## magnesium hafnate (space group C2/m)
DFT-PBE results
conduction-band effective mass: 0.42 m₀

## Pb4As (space group I4/mmm), +1.5% shear strain between [100] and [001]
DFT-PBE results
average nearest-neighbor distance: 3.249 Å
minimum distance from Pb to its nearest neighbors: 3.130 Å
distance from lead to the furthest atom in its first coordination sphere: 3.724 Å

## Fe₂PtPd (space group Pmmm)
EAM (force field) results
mean atomic volume: 13.0 Å3/atom

## Zr₃GeO₈ (space group Pmmm), uniaxial [010] strain of +3%, laterally clamped
DFT-PBE results
conduction-band effective mass: 0.32 m₀

## GdNi₂Si₂ (space group I4/mmm)
r2SCAN+rVV10 results
magnetic moment per atom: 1.46 μB per atom

## BaSrHfTiO₆ (space group Pmmm)
SevenNet-l3i5 (machine-learned potential) results
formation energy: -3.23 eV atom⁻¹

## cubic perovskite PTO
HSE03 results
theoretical minimum direct energy gap: 2.486 eV

## Co₃Cu₇Sb₃ (space group P6₃)
DFT-PBE results
theoretical band gap on the k-point mesh, which may exceed the true gap (0 if below 0.1 eV): 0.00 eV

## Ta₂Nb₃C₂N₃ (space group Amm2)
DFT-r2SCAN results
lattice parameter a: 2.867 Å
length of lattice vector b: 2.996 Å
lattice constant c: 25.84 Å
crystallographic density D_x: 10.57 g/cm^3
average nearest-neighbor distance: 2.237 Å
minimum distance from N to its nearest neighbors: 2.217 Å

## InGa₂AlO₆ (space group Cm), +0.5% isotropic strain within the (001) plane
HSE06@PBE results
theoretical minimum direct energy gap: 4.155 eV

## ZnTi₂P₂Cl₂ (space group Cm)
DFT-PBEsol results
crystallographic density D_x: 3.667 g/cm^3
average nearest-neighbor distance: 2.390 Å
lattice parameter a: 13.60 Å
length of lattice vector b: 3.378 Å
lattice constant c: 5.862 Å
∠(a, c) of the conventional cell: 98.62 deg

## ScCu₂InO₄ (space group P3̄m1), -1% isotropic strain within the (0001) plane
DFT-PBEsol results
lowest optical phonon frequency at Γ (imaginary shown as negative): 43.83 cm-1

## InGaN₂ (space group P3m1), +2.4% equibiaxial strain in (0001), other strain components zero
HSE06@PBE results
theoretical E_g: 1.12 eV
lab value: In0.5Ga0.5N (alloy, wurtzite, P63mc): band gap = 1.75 eV (film, 295 K, optical absorption)

## Sr₂RuNbO₆ (space group I4/m)
revPBE results
magnetic moment per atom: 0.10 μB per atom

## Ag₅CuSn₂ (space group Pmm2), -3% equibiaxial strain in (100), other strain components zero
revTPSS results
DOS near E_F (about ±0.2 eV): 0.229 states/eV per atom

## GaS, sheet
MS2 results
harmonic average of the effective mass of holes over crystal directions: 3.032 m₀

## Zr₃Sn₃N₈ (space group Imm2)
DFT-PBE results
mean atomic volume: 13.8 Å3/atom

## AgAuI₂ (space group P3m1)
PBE+D3(BJ) results
formation energy: -0.23 eV atom⁻¹

## tetragonal BTO
DFT-HSE06 results
theoretical E_g: 3.23 eV
lab value: band gap = 3.23 eV

## zinc-blende AlP (space group F-43m)
DFT-PBE results
formation energy: -0.64 eV atom⁻¹
lab value: formation enthalpy = -166.5 kJ/mol (single crystal, 298 K)

## GeSi₂O₆ (space group C2), applied [010]–[100] shear of +4.5%
DFT-PBEsol results
theoretical E_g: 4.65 eV

## In₂GaP₃ (space group I4̄m2), -3% isotropic strain within the (110) plane
PET-MAD-S 1.6 (machine-learned potential) results
strain energy per atom: 13.54 meV/atom
direction-averaged in-plane stress σ_ip (positive for tension): -3.187 GPa

## ZrVC₂ (space group R3̄m)
DFT-PBEsol results
DOS near E_F (about ±0.2 eV): 0.453 states/eV per atom
average band velocity magnitude at E_F: 3.954 10⁵ m/s

## CoSe (space group P63/mmc)
PET-OMat-S (machine-learned potential) results
remark: without LO-TO splitting
highest optical phonon frequency at Γ: 223 cm-1